First-principles data

| formula | symmetry | case | method | cell volume per atom [A^3/atom] | observed |
|---|---|---|---|---|---|
| rhombohedral Pr₂AlNiO₆ | R3̄ | - | DFT-PBEsol | 10.8 | - |
| Ga2Al4P3Sb3 | P-4m2 | - | SOGGA | 24.2 | - |
| orthorhombic niobium diboride (NbB₂) | Pmmn | - | MACE-MPA-0 (machine-learned potential) | 10.4 | - |
| monoclinic CsRbAuF₆ | Cm | +3% biaxial strain in the (010) plane | DFT-r2SCAN | 18.8 | - |
| tetragonal BaCuSn₃ | I4mm | - | DFT-r2SCAN | 26.9 | - |
| trigonal BaLaZn₃In | P3m1 | - | MACE-MPA-0 (machine-learned potential) | 27.6 | - |
| cubic NbPtCu₄ | F4̄3m | - | DFT-HSE06 | 13.0 | - |
| tetragonal La₄YLiS₈ | I4̄ | - | DFT-PBEsol | 21.9 | - |
| 33R-silicon carbide | - | +1% biaxial strain in the (11-20) plane | PET-OMat-S (machine-learned potential) | 10.7 | unstrained SiC (P3m1): volume = 10.34 Å³/atom (diffraction) |
| trigonal SnGe₅ | P3m1 | - | MS-B86bl | 25.2 | - |
| orthorhombic strontium hafnate (SrHfO₃) | Cmcm | -1% biaxial strain in the (001) plane | PET-MAD-S 1.6+D3(BJ) (machine-learned potential) | 13.4 | - |
| tetragonal BeZnTe₂ | P4̄m2 | -0.8% uniaxial strain along [110] | DFT-PBEsol | 24.9 | - |